Simulation summary

Experimentally, MgO (Fm-3m) has a band gap of 7.7 eV (direct, optical).
Task: estimate the evGW0@r²SCAN result for sodalite-type magnesia.
Answer: calculated minimum direct band gap 5.621 eV

Experimentally, unstrained SrCl2 (Fm-3m) has a band gap of 7.5 eV (Cl K and L2).
Q: What does rev-vdW-DF2 give for fluorite-type strontium dichloride (ε_[110] = -1.6%, uniaxial)?
A: The calculated minimum direct band gap is 5.325 eV.

Q: What does GGA-PBEsol give for RbAgSe (space group P63/mmc) (remark: doubtful: the gap is so narrow that the bands may be crossed or inverted)?
A: The calculated minimum direct band gap is 0.061 eV.

Q: What does RS-DDH give for α-carbon monoxide?
A: The calculated minimum direct band gap is 12.09 eV.

Task: estimate the PBE0-1/3 result for strontium carbonate (SrCO₃) (space group R3m) (ε_[0001] = +0.75%, uniaxial).
Answer: calculated minimum direct band gap 8.039 eV, E_strained − E_unstrained -0.017 meV/atom and uniaxial stress (+ tensile, − compressive) 0.340 GPa

Task: estimate the optB88-vdW result for magnesite (magnesium carbonate) (ε_[11̄00] = -3%, uniaxial).
Answer: calculated minimum direct band gap 5.634 eV

Q: What does optB88-vdW give for ordered Sc₀.₂₅In₀.₂₅Al₀.₅N (space group C2/m)?
A: The calculated minimum direct band gap is 2.108 eV.

When unstrained In2S3 (β, I41/amd) is measured, the smallest direct gap is 2.03 eV (300 K, optical).
Task: estimate the vdW-DF-cx result for indium sulphide (In₂S₃) (space group C2/m) (in the unit cell of Sc₂S₃).
Answer: calculated minimum direct band gap 0.945 eV